First-principles data

H2TeO3 (P1) | r2SCAN+D3(BJ) (remark: doubtful) | hole mass (harmonic mean over directions) 3.211 m_e
In2GaAlN4 (Pm), +3% biaxial strain in the (010) plane | r²SCAN | volume 13.6 Å³ per atom
Mg17Eu2Ir4 intermetallic (I-42m, tetragonal) | PBE+U | volume 22.1 Å³ per atom
SnPtSe4 (P2/m), at 6 GPa | GGA-PBEsol | density of states within about 0.2 eV of the Fermi level 0.184 states/eV per atom
Mg2HgIn2Pb (Pm), -3% biaxial strain in the (010) plane, other dimensions held | MACE-MPA-0 (machine-learned potential) | energy relative to the unstrained cell 11.84 meV/atom | mean in-plane stress, positive in tension -2.719 GPa
V2Ti4CN (P-3m1, trigonal) | DFT-LDA | formation energy -0.68 eV per atom
CdI2-type MgI2, +1.6% biaxial strain in the (0001) plane | optB88-vdW | volume 36.0 Å³ per atom [experimental value: unstrained MgI2 (P-3m1): volume = 34.18 Å³/atom (150 K, diffraction)]
gallium aluminum nitride Ga2AlN3 (P3m1, trigonal) | GGA-PBEsol | static dielectric constant 9.7
LaLuSc2O6 (P4/mmm) | r²SCAN | volume 13.0 Å³ per atom
manganese nickel bromide MnNiBr4 (P4/nbm, tetragonal) | GGA-PBEsol | volume 22.9 Å³ per atom
Sr2TiIrS6 (I4/m), at 6 GPa | PET-OMat-S (machine-learned potential) | volume 19.6 Å³ per atom
aluminum iron oxide AlFe3O6 (R3, rhombohedral) | PET-OMat-S (machine-learned potential) | shear modulus (Hill average) 93.84 GPa | Young's modulus (Hill average) 242.8 GPa | elastic constant C11 344.9 GPa | elastic constant C12 151.0 GPa | elastic constant C13 121.3 GPa | elastic constant C33 299.2 GPa